Crystal  Symmetry  System  Functional  Remark  Volume [Å³/atom]  expt.
LaCuO3  Ama2  -  SevenNet-l3i5 (machine-learned potential)  -  14.2  LaCuO3 (P4/mmm): volume = 11.59 Å³/atom (diffraction)
Fe7Sn7F34  No. 12  -  r2SCAN+rVV10  not the ground state  13.8  -
RbMgBiCl6  No. 149  at p = 3 GPa  MACE-MPA-0 (machine-learned potential)  -  28.8  -
HfZr2Pt2NiAl3  No. 38  -  SevenNet-l3i5 (machine-learned potential)  -  17.3  -
TaGe  No. 198  -  DFT (PBEsol)  -  16.5  -
ordered Sn0.5Ge0.5Se0.5Te0.5  No. 6  under biaxial strain of +3% in the (001) plane  rev-vdW-DF2  -  29.1  -
defect chalcopyrite MnGa2Se4  -  -0.5% [001] uniaxial strain  MACE-MPA-0 (machine-learned potential)  -  25.7  unstrained MnGa2Se4 (I-4): volume = 24.76 Å³/atom (diffraction)
double perovskite Ba2YSbO6  -  -  r2SCAN meta-GGA  -  15.0  -
Fe4AlSi3  No. 123  under biaxial strain of -0.8% in the (100) plane  r2SCAN meta-GGA  -  10.3  -
ordered Rb0.5K0.5CO  No. 63  +1.5% [010] uniaxial strain  DFT (PBEsol)  -  17.4  -
Hf4SnS3Se7  No. 156  -0.8% [1-100] uniaxial strain  rev-vdW-DF2  -  24.1  -
C10H8Br2Fe  P21  at 2 GPa  SCAN+rVV10  -  10.0  C10H8Br2Fe (P21) at ambient pressure: volume = 11.53 Å³/atom (100 K, diffraction)
In2GaPSb2  No. 119  -  MACE-MPA-0 (machine-learned potential)  -  30.6  -
BaSr2GaO4F  No. 140  -  DFT (PBEsol)  -  14.9  -
PtS2  No. 166  at p = 4 GPa  rev-vdW-DF2  -  20.2  PtS2 (P-3m1) at ambient pressure: volume = 18.26 Å³/atom (diffraction)
Au8Ag  No. 139  +1% [110] uniaxial strain  r2SCAN meta-GGA  -  17.8  -